First-principles data

* orthorhombic Nb₄Ga₃Al (Pmmm): RPBE N(E) within ~0.2 eV of E_F 0.523 states/eV per atom
* tetragonal CdHgO₂ (P4/mmm): r2SCAN N(E) within ~0.2 eV of E_F 0.140 states/eV per atom
* tetragonal Ti₂CS₂ (I4/mmm), at 2 GPa: r2SCAN (remark: doubtful) N(E) within ~0.2 eV of E_F 0.217 states/eV per atom
* tetragonal Pb₂Sn₂O₅Te (I422), at 2 GPa: LAK N(E) within ~0.2 eV of E_F 0.131 states/eV per atom
* tetragonal FeAl₂ (I4/mmm), on the lattice of RuAl2: LDA (remark: doubtful) N(E) within ~0.2 eV of E_F 0.245 states/eV per atom
* Ni (Fm-3m): LDA N(E) within ~0.2 eV of E_F 1.632 states/eV per atom, mean magnitude of the group velocity on the Fermi surface 2.898 10⁵ m/s, degree of spin polarisation around E_F -79.00 %, largest local magnetic moment (spin contribution) 0.615 μ_B; vs lab value: ordered moment = 0.6 μB (for Ni, reduced to saturation at 0 K)
* epsilon-Cu₃Sn (Pmmn), +1.2% biaxial strain in the (001) plane: PBEsol N(E) within ~0.2 eV of E_F 0.263 states/eV per atom, average in-plane stress (tensile positive) 1.792 GPa
* tetragonal RbZr₂PCl₆ (P4/mmm): PBE N(E) within ~0.2 eV of E_F 1.242 states/eV per atom
* orthorhombic Ni₂PdIn₃ (Cmmm): r2SCAN N(E) within ~0.2 eV of E_F 0.465 states/eV per atom
* Ti4AlC2Sn (P-6m2): LAK N(E) within ~0.2 eV of E_F 0.320 states/eV per atom
* Si4GeSn3 (P2): PBEsol N(E) within ~0.2 eV of E_F 0.040 states/eV per atom
* CrSe2 (P-3m1), +1% uniaxial strain along [11-20]: LDA N(E) within ~0.2 eV of E_F 0.629 states/eV per atom, mean magnitude of the group velocity on the Fermi surface 3.530 10⁵ m/s, degree of spin polarisation around E_F 67.83 %, largest local magnetic moment (spin contribution) 2.687 μ_B